Computed values

Formula & Symmetry & lab value & Theory & V/N [Å^3/atom] \\
\hline
orthorhombic AuLa & No. 63 & - & r2SCAN+rVV10 & 27.2 \\
β-Si$_{3}$N$_{4}$ & - & volume = 10.39 Å³/atom (150 K, diffraction) & hybrid DFT (HSE06) & 10.4 \\
tetragonal PdCs$_{2}$Cl$_{4}$ & No. 123 & volume = 36.76 Å³/atom (diffraction) & r2SCAN+rVV10 & 36.0 \\
triclinic Li$_{2}$WO$_{4}$·H$_{2}$O & No. 1 & - & DFT (r2SCAN) & 12.2 \\
rhombohedral Ti$_{2}$LaKO$_{6}$ & No. 146 & - & DFT (r2SCAN) & 12.0 \\
Rh2TlPb & Fm-3m & - & DFT (r2SCAN) & 18.2 \\
trigonal Mg$_{5}$SrSb$_{2}$As$_{2}$ & No. 164 & - & DFT (r2SCAN) & 25.6 \\
hexagonal Pb$_{5}$Rh$_{3}$Sr & No. 191 & - & DFT (r2SCAN) & 26.1 \\